Simulation summary

compound, symmetry, case, functional, remark, result, lab value
Ag2BiAsO6, "C2, #5", -, SevenNet-0 (machine-learned potential), -, cell volume per atom 14.6 Å³/atom, -
TiNi2Al, "P63/mmc, #194", -, SCAN, doubtful: it includes the strain energy of another functional's geometry, ΔHf -0.66 eV per atom, -
Pb4SSe2Te, "P2/m, #10", "(001) biaxial strain, ε = +0.8%", HISS+SOC, -, cell volume per atom 29.3 Å³/atom, -
Ag3SeF, "R3, #146", -, r2SCAN+D3(BJ), doubtful, "orientationally averaged electronic relative permittivity εr,∞ 7.585; directionally averaged long-wavelength refractive index 2.754", -
K4Pt2Se3S, C2, -, r²SCAN, -, "orientationally averaged electronic relative permittivity εr,∞ 5.365; directionally averaged long-wavelength refractive index 2.316", -
Mg6LaTi, P4/mmm, -, r²SCAN, not the ground state, crystallographic density Dx 2.904 g/cm³; mean NN distance 3.080 angstrom; cell length a 5.122 angstrom; c-axis lattice parameter 7.249 angstrom; average distance from the Ti site to its 8 nearest neighbors 3.018 angstrom, -
CdSnBi2, "I-42d, #122", -, HISS, -, cell volume per atom 37.4 Å³/atom, -
Cd3Zn3SeTe5, P3m1, +2% uniaxial strain along [0001], PBEsol, -, theoretical band-gap energy 0.17 eV, -
PbInN, "P4/nmm, #129", -, TM, -, ΔHf 0.45 eV per atom, -
CdS, "P42/mnm, #136", -3.6% uniaxial strain parallel to [110], PBEsol, -, energy relative to the unstrained structure 4.286 meV atom⁻¹; uniaxial normal stress (compression negative) -1.407 GPa, -
ordered ZnS0.2Te0.8, "R3m, #160", -, HSE06, -, cell volume per atom 27.2 Å³/atom, -
Lu4SiGe3S4, "I-42m, #121", -, optB86b-vdW, -, D(E) averaged from about 0.4 eV below to about 0.4 eV above EF 0.304 states/eV per atom, -
V2TiS5Te, "P3m1, #156", -, rVV10, -, net magnetic moment μ 0.18 μB per atom, -
Y2InSe, "R-3m, #166", -, PET-MAD-S 1.6 (machine-learned potential), -, elastic constant C44 56.87 GPa; VRH Poisson's ratio 0.312; longitudinal acoustic velocity (polycrystalline average) 4.163 km/s; transverse sound velocity vt of the polycrystalline aggregate 2.175 km/s; Debye temperature (elastic) 242.4 K, -
MgP4, "P21/c, #14", -, HSE06, -, cell volume per atom 19.5 Å³/atom, volume 19.46 Å³/atom (diffraction)
ordered MoSb0.5P0.5, "Pmn21, #31", -, AM05, -, D(E) averaged from about 0.2 eV below to about 0.2 eV above EF 0.566 states/eV per atom, -
MgAgBr3, "R-3, #148", -, r²SCAN, -, "lowest zone-centre optic mode frequency (negative when imaginary) 17.32 1/cm; orientationally averaged electronic relative permittivity εr,∞ 3.613; directionally averaged long-wavelength refractive index 1.901; birefringence n∥ − n⊥ relative to the optic axis -0.146", -
ScZrN, "P-6m2, #187", "(11-20) biaxial strain, ε = +1.5%", r2SCAN+SOC, -, D(E) averaged from about 0.2 eV below to about 0.2 eV above EF 0.344 states/eV per atom; energy relative to the unstrained structure 5.942 meV atom⁻¹; mean in-plane stress (negative in compression) 3.896 GPa, -
ordered Mg0.6Zn0.4O, "C2/m, #12", "(010) biaxial strain, ε = -1.5%", rigid-ion Morse (force field), -, energy relative to the unstrained structure 4.827 meV atom⁻¹; mean in-plane stress (negative in compression) -5.645 GPa, -
Ru3Al2Si, "Cmmm, #65", -, HSE06, -, Debye temperature (elastic) 580.1 K, -
Y3SiC, Pm-3m, -, r²SCAN, -, ΔHf -0.63 eV per atom, -
Ra2AsI, R-3m, -3% uniaxial strain along [11-20], r²SCAN, -, average lateral strain 0.886 %, -
B3N2As, "P3m1, #156", at p = 4 GPa, HSE06, -, D(E) averaged from about 0.2 eV below to about 0.2 eV above EF 0.059 states/eV per atom, -
SrCaAu2Zn2, "C2/m, #12", -, PET-MAD-S 1.6 (machine-learned potential), -, Γ-point frequency of the computational cell's topmost phonon branch 182.3 1/cm, -
Ba3Mg2, P-3m1, -, PBEsol, -, intrinsic resistivity at 300 K 107.1 μΩ-cm, -
InGaOSe2, "Cc, #9", -, PBEsol, -, electron effective mass m* 0.23 m₀, -
Ag5Ge, "C2/m, #12", -, HSE06, without LO-TO splitting, top zone-centre optical mode 155 1/cm, -
MnCoSi4, "P4/mmm, #123", -, HSE06, -, elastic constant C44 135.1 GPa; largest on-site spin moment 0.925 μB, -
ScNi4Au, "F-43m, #216", "+3.6% strain along [111], no Poisson relaxation", r²SCAN, -, mean NN distance 2.532 angstrom; shortest bond length from Au to its first coordination sphere 2.805 angstrom; maximum first-shell bond length around gold 3.013 angstrom, -
TiNbCu4Al2, "Pmm2, #25", -, LDA, -, theoretical band-gap energy 0.00 eV, -
NbS2, "P63/mmc, #194", -, r2SCAN+D3(BJ), -, ΔHf -1.28 eV per atom, "NbS2 (phase not stated): formation enthalpy -356 kJ/mol, or -1.23 eV/atom (298.15 K)"
Mg5PdIn, P4/mmm, -, r2SCAN-L, -, D(E) averaged from about 0.2 eV below to about 0.2 eV above EF 0.334 states/eV per atom, -